We ran PBEsol on double perovskite AlCa2NbO6 and found that its volume is 11.0 Å³ per atom.

We ran PBE0 on NbNi3 (space group Pmmn) and found that its volume is 11.9 Å³ per atom. Measurements on it find a volume of 12.32 Å³/atom (diffraction).

We ran AM05 on H-phase CSTi2 and found that its volume is 12.1 Å³ per atom. In experiments on it, the volume is 12.49 Å³/atom (diffraction).

When tetragonal Ge3Nb5 is calculated with MS2, the volume is 16.4 Å³ per atom.

We ran optB86b-vdW on Ge2Hf3 (space group P4/mbm, no. 127) and found that its volume is 18.6 Å³ per atom.

When Au2Er (space group I4/mmm, no. 139) is calculated with rVV10, the volume is 21.2 Å³ per atom. In the lab, it shows a volume of 19.94 Å³/atom (diffraction).

When X2 phase yttrium orthosilicate is calculated with PBE0, the volume is 13.4 Å³ per atom. When Y2SiO5 (C2/c) is measured, the volume is 13.32 Å³/atom (diffraction).

When chalcopyrite CuInS2 (space group I-42d) is calculated with PBEsol, the volume is 20.8 Å³ per atom. In the lab, it shows a volume of 21.22 Å³/atom (diffraction).